CsIO3 in R3m, on the lattice of RbIO3
functional: LDA
remark: without LO-TO splitting
maximum zone-center phonon frequency (no LO-TO splitting): 612 cm⁻¹

Co-Ir compound Co5Ir in C2/m
functional: GGA-PBEsol
mean atomic volume: 11 A^3/atom

ZnTe in P63/mmc
functional: LDA
density of states N(E) averaged over approximately E_F ± 0.4 eV: 0.333 states/eV per atom

potassium yttrium sulfide KYS2 in P-3m1
functional: DSH
calculated band gap: 4.2 eV
experimental value: KYS2 (R-3m): band gap 4.01 eV (doped, band edge in photoluminescence excitation)

sodium lithium hafnium sulfide NaLi3HfS4 in P-43m
functional: r2SCAN+D3(BJ)
formation energy from the elements: -1.6 eV/atom

yttrium scandium gallium nitride YScGaN3 in P3m1
functional: PBEsol on HSE06 bands + SOC
μ_h in the basal plane at 300 K: 60.19 cm² V⁻¹ s⁻¹
hole mobility parallel to c at T = 300 K: 298.5 cm² V⁻¹ s⁻¹
μ_p (∥ stress, 300 K): 60.19 cm² V⁻¹ s⁻¹
mean transverse hole mobility μ_h (⊥ loading axis, T = 300 K): 179.3 cm² V⁻¹ s⁻¹

barium aluminum gallium selenide Ba2AlGa3Se8 in Pm
functional: PET-OMat-S (machine-learned potential)
B_0: 25 GPa

CuInTe2 in I-42d, +5.4% shear strain between [110] and [001]
functional: CHGNet 0.3.0 (machine-learned potential)
min. optical phonon freq. at Γ (imag. as negative): 19.62 cm⁻¹

In3Ga5Se5S3 in P3m1, +1.5% biaxial strain in the (0001) plane, other dimensions held
functional: B1WC
calculated band gap: 1.3 eV

CuY3N2S2 in P-4m2
functional: MACE-MPA-0 (machine-learned potential)
min. optical phonon freq. at Γ (imag. as negative): 38.54 cm⁻¹

CaTlSeCl in R3m
functional: HSE06+BSE
refractive index at 589 nm including excitonic effects: 2.562

Ru2NiAl3 in Cmmm
functional: r²SCAN
density of states N(E) averaged over approximately E_F ± 0.2 eV: 0.236 states/eV per atom

MgY2GeO6 in R-3
functional: GGA-PBEsol
calculated band gap: 4.9 eV

Cd2Zn3Se3Te2 in R3m, +1% biaxial strain in (11-20), no Poisson relaxation
functional: HSE
calculated band gap: 0.8 eV

IrPt2 in C2/m
functional: HISS
calculated band gap: 0.0 eV

CdMg2S2Se in Imm2
functional: r2SCAN+D4
remark: without LO-TO splitting
maximum zone-center phonon frequency (no LO-TO splitting): 346 cm⁻¹

Ga3BP4 in R3m, +1% [0001] uniaxial strain
functional: DD-r2SCANH
calculated min. direct gap: 1.608 eV

magnesium cadmium zinc selenide MgCd3Zn2Se6 in P1
functional: vdW-DF2
formation energy from the elements: -0.8 eV/atom

molybdenum ruthenium iridium oxide MoRuIrO6 in P3m1, ε_biax = +0.5% in the (0001) plane
functional: PET-OMat-S (machine-learned potential)
mean atomic volume: 10 A^3/atom

indium gallium vanadium oxide InGaV2O8 in C2/m
functional: GGA-PBEsol
calculated min. direct gap: 3.177 eV

half-Heusler TiCoAs, P = 12 GPa
functional: PET-OMat-S+D3(BJ) (machine-learned potential)
isotropic average of the lattice thermal conductivity tensor at 300 K: 43.62 W m-1 K-1
average lattice thermal conductivity of the isotopically pure crystal at 300 K: 44.59 W m-1 K-1

francium lutetium telluride FrLuTe2 in P6_3/mmc
functional: WC
calculated band gap: 1.3 eV

strontium platinum phosphide SrPtP2 in P2/m
functional: optB88-vdW
formation energy from the elements: -0.9 eV/atom

Ag2CdSnSe4 in I-42m
functional: GGA-PBEsol
mean atomic volume: 27 A^3/atom

CuGeF6 in P-1, ε_biax = -0.5% in the (001) plane
functional: r²SCAN
mean atomic volume: 12 A^3/atom

zinc cadmium mercury oxide ZnCdHgO3 in P1
functional: PBEsol+D3(BJ)
remark: doubtful: it includes the strain energy of another functional's geometry
formation energy from the elements: -0.9 eV/atom

rubidium chromium fluoride RbCrF6 in R-3
functional: r²SCAN
maximum atom-resolved spin moment: 0.906 μB

wurtzite AlSb
functional: r²SCAN
calculated band gap: 1.4 eV
experimental value: AlSb (zincblende, F-43m): band gap 1.62 eV

Al4P3Sb in R3m, +1.2% [0001] uniaxial strain
functional: GGA-PBEsol
min. optical phonon freq. at Γ (imag. as negative): 52.83 cm⁻¹
isotropic average of the lattice thermal conductivity tensor at 300 K: 23.05 W m-1 K-1
300 K lattice thermal conductivity (LTC) transverse to the c axis: 30.11 W m-1 K-1
average lattice thermal conductivity of the isotopically pure crystal at 300 K: 23.24 W m-1 K-1

Co-V compound CoV in Pm-3m
functional: WC
magnetization M: 0.9 Bohr magnetons per atom

Zn2Ga in P-3m1
functional: r²SCAN
avg. Fermi velocity v_F: 12.76 10⁵ m/s
ħω_p (directional average): 10.53 eV
free-carrier plasma energy in the ab plane: 11.39 eV
intraband plasma frequency ω_p (E ∥ c): 8.547 eV
⟨ρλ⟩ (orientational average): 7.074 10⁻¹⁶ Ω m²
ρλ perpendicular to the c-axis: 6.263 10⁻¹⁶ Ω m²

CsScS2 in R3m
functional: GGA-PBEsol
mean atomic volume: 25 A^3/atom